Calculated properties

* CaCrTeO6 (P-31c): DFT-HSE06 computed band-gap energy 2.78 eV
* monoclinic Sc₂(SeO₃)₂(SeO₄) (P2₁/c, no. 14): r2SCANh computed band-gap energy 5.47 eV
* scheelite-type YVO₄ (I4₁/a, no. 88): DD-RSH-CAM with spin-orbit coupling computed band-gap energy 5.68 eV; vs measured: YVO4 (zircon, I41/amd): band gap 3.8 eV (single crystal, optical absorption and reflectance)
* rhombohedral LaAlO3 (R-3c): r2SCANh computed band-gap energy 5.21 eV; vs measured: band gap 5.6 eV (perovskite)
* CuNi3O6 (Cmmm): r2SCANh computed band-gap energy 0.00 eV
* monoclinic Cs₂BeO₂ (P2₁/c, no. 14): DFT-HSE06 computed band-gap energy 4.41 eV
* Ta3SiN (Cmcm): DFT-r2SCAN computed band-gap energy 0.00 eV
* rhombohedral Bi₂SeS₂ (R-3m, no. 166): DFT-HSE06 computed band-gap energy 1.35 eV